Computed values

rutile ZnF2 in P42/mnm, (110) surface, 13.3 Å film / HSE06@PBE / computed bandgap energy 5.53 eV [lab value: bulk ZnF2 (P42/mnm): band gap = 7.0 eV]
Ta3Nb3CN5 in Pm / DFT (PBE) / enthalpy of formation -1.05 eV/atom
PbSiGe2 in No. 160, (11-20) slab, 8.3 Å thick layer / DFT (PBEsol) (remark: doubtful) / density of electronic states g(E) within roughly 0.2 eV on either side of the Fermi level 0.230 states/eV per atom
NbSeTe in No. 186, atomically thin sheet, 1-layer / rev-vdW-DF2 (remark: doubtful) / electron work function 5.23 eV
Nb2AsP in Imm2, (010) surface, 5.1 Å film / DFT-LDA (remark: doubtful: it includes the strain energy of another functional's geometry) / specific surface energy 2.91 J/m²
Ruddlesden-Popper Ba2PbO4 in I4/mmm / DFT (PBE) / mean atomic volume 18.3 A^3/atom [lab value: volume = 17.53 Å³/atom (diffraction)]
Ca3WO6 in P21/c / DFT (r2SCAN) / average nearest-neighbor distance around Ca (CN = 6) 2.402 angstrom
WPtNi in No. 44, (100) slab, 5.4 Å thick layer / DFT (PBE) / electron work function 4.49 eV
Ta2Se in No. 129, (100) slab, 8.4 Å thick layer / DFT (PBEsol) / electron work function 4.11 eV
BiSb in No. 10, (001) slab, 6.4 Å thick layer / hybrid DFT (HSE06) (remark: doubtful: the k-points may have missed a band edge, or a crossing of bands) / computed direct band gap 0.573 eV
Fe2SnGe in P-6m2 / DFT (PBEsol) / cell parameter a 4.991 angstrom / lattice parameter c 8.701 angstrom
TiTaNbC3 in No. 107 / PET-MAD-S 1.6 (machine-learned potential) / enthalpy of formation -0.86 eV/atom
TiCrO4 in No. 65, (010) slab, 6.5 Å thick layer / WC / largest atomic spin magnetic moment 2.020 Bohr magnetons
Ga5PAs4 in No. 160, (11-20) slab, 4.0 Å thick layer / DFT-LDA (remark: doubtful: it includes the strain energy of another functional's geometry) / specific surface energy 0.67 J/m²
WSTe in P63mc, sheet, 2 layers / WC (remark: doubtful) / electron affinity (EA) 3.12 eV
Zn2Te3O8 in C2/c, (001) surface, 5.8 Å film / DFT (PBEsol) / mean NN distance 1.884 angstrom / slab thickness d between the centres of the outermost atoms 4.985 angstrom / separation of the closest pair of atoms 1.855 angstrom
inverse spinel MgGa2O4 in No. 74, V_{Ga} (q = 0) (4-fold site), 28-atom supercell, referenced to the pure elements / DFT (r2SCAN) / E_form 10.31 eV
In2GaAlO6 in No. 146, Zn_{Ga}, site fraction 1/4 / DFT (PBE) / cell parameter a 5.267 angstrom / lattice parameter c 13.87 angstrom / average distance from the impurity site to the 6 nearest atoms 2.145 angstrom / change in average atomic volume 0.980 %
In2SbAs in No. 115 / DFT (PBE) / mean atomic volume 33.3 A^3/atom
NbTiN2 in No. 156, C_{N} (next to 1 Nb and 3 Ti), dopant: C, 25% / WC / density of electronic states g(E) within roughly 0.4 eV on either side of the Fermi level 0.657 states/eV per atom
α-MoB, (110) slab, 5.5 Å thick layer / DFT (PBEsol) / mean NN distance 2.038 angstrom / slab thickness d between the centres of the outermost atoms 4.361 angstrom / separation of the closest pair of atoms 1.804 angstrom
Sn3S2Se4 in No. 8, atomically thin sheet, 1-layer / HSE06@PBE / computed bandgap energy 1.48 eV
beta-GaAlO3 in C2/m, (100) surface, 5.9 Å film / DFT (PBEsol) (remark: doubtful: it includes the strain energy of another functional's geometry) / specific surface energy 0.94 J/m²
Ge3N4 in No. 159, In_{Ge} (site 2 of 2), site fraction 1/12 / PET-OMat-S (machine-learned potential) / ΔE_sub 2.32 eV
SnGeS2Se2 in No. 12 / DFT-LDA (remark: doubtful: the gap is so narrow that the bands may be crossed or inverted) / computed bandgap energy 0.09 eV
hexagonal CdTe / PBE0@PBE / computed bandgap energy 2.21 eV [lab value: CdTe (P63mc): band gap = 1.47 eV (film, UV-Vis absorption)]
IrBi2 in P21/c, (010) surface, 3.4 Å film / DFT (PBEsol) / specific surface energy 0.85 J/m²
GaAl in No. 39, (100) slab, 13.7 Å thick layer / DFT (PBEsol) (remark: doubtful) / density of electronic states g(E) within roughly 0.2 eV on either side of the Fermi level 0.244 states/eV per atom
rhombohedral BiFeO3 in R3c, neutral Fe vacancy, 30-atom cell / DFT (PBE) / net spin magnetic moment per cell 0.000 Bohr magnetons / largest atomic spin magnetic moment 3.548 Bohr magnetons
SnSi4Ge4C in Cm / DFT (PBE) / enthalpy of formation 0.20 eV/atom
GeSi2N4 in No. 11, (010) slab, 7.5 Å thick layer / DFT (PBEsol) / ionization potential 5.86 eV
La2Zn6Sn2Ge in No. 38 / PET-OMat-S (machine-learned potential) / maximum zone-centre vibrational frequency of the computational cell 223.3 cm-1 / ΔH_mix relative to La2Zn6Ge3 (P-62m) and La2Zn6Sn3 (P-62m) 6.912 meV atom⁻¹